{"compound": "aluminum tantalate (AlTaO4)", "space_group": "P-4m2", "method": "RPBE", "remark": "doubtful: it includes the strain energy of another functional's geometry", "E_f [eV per atom]": -2.45}
{"compound": "In3AlO6", "space_group": "R3", "method": "GGA-PBEsol", "E_f [eV per atom]": -1.99}
{"compound": "As5Br4ClSr10", "space_group": "R-3m", "method": "PET-OMat-S (machine-learned potential)", "E_f [eV per atom]": -1.66}
{"compound": "PtSi", "space_group": "P63/mmc", "method": "r²SCAN", "E_f [eV per atom]": -0.59, "experimental value": "PtSi (Pnma): formation enthalpy = -120 kJ/mol (298.15 K)"}
{"compound": "MgTi2S2Se2", "space_group": "C2/m", "method": "SevenNet-0 (machine-learned potential)", "E_f [eV per atom]": -1.30}
{"compound": "FeMnNi3Pd3", "space_group": "Pmm2", "method": "vdW-DF", "remark": "doubtful: it includes the strain energy of another functional's geometry", "E_f [eV per atom]": -0.05}
{"compound": "Cd2HfO6Zr", "space_group": "R3", "method": "MACE-MPA-0 (machine-learned potential)", "E_f [eV per atom]": -2.59}
{"compound": "AuInTe2", "space_group": "R-3m", "method": "SevenNet-l3i5 (machine-learned potential)", "E_f [eV per atom]": -0.15}
{"compound": "Ti2TaMoAl12", "space_group": "P4/mmm", "method": "r²SCAN", "remark": "doubtful: it includes the strain energy of another functional's geometry", "E_f [eV per atom]": -0.41}
{"compound": "AgCoSi2", "space_group": "Pmn2_1", "method": "revTPSS", "remark": "doubtful: it includes the strain energy of another functional's geometry", "E_f [eV per atom]": -0.01}
{"compound": "As2BIn4N3", "space_group": "R3m", "method": "GGA-PBE", "E_f [eV per atom]": 0.39}
{"compound": "Mo3Se2Te6W", "space_group": "P3m1", "method": "optB88-vdW", "remark": "doubtful: it includes the strain energy of another functional's geometry", "E_f [eV per atom]": -0.27}
{"compound": "NiIn3", "space_group": "Immm", "method": "r²SCAN", "remark": "doubtful: it includes the strain energy of another functional's geometry", "E_f [eV per atom]": -0.07}
{"compound": "HfSnS2Se2", "space_group": "P2/m", "method": "LDA", "remark": "doubtful: it includes the strain energy of another functional's geometry", "E_f [eV per atom]": -0.91}
{"compound": "Fe5Pd4Pt", "space_group": "P4/mmm", "method": "PET-OMat-S (machine-learned potential)", "E_f [eV per atom]": -0.10}
{"compound": "HfN4Zr3", "space_group": "P-3m1", "system": "P-3m1 order with 12% unlike pairs", "method": "PET-OMat-S (machine-learned potential)", "E_f [eV per atom]": -1.77}